When L10 CoPt (P4/mmm, tetragonal) is calculated with GGA-PBEsol, the volume is 13 Å³/atom. As measured, it has a volume of 13.34 Å³/atom (diffraction).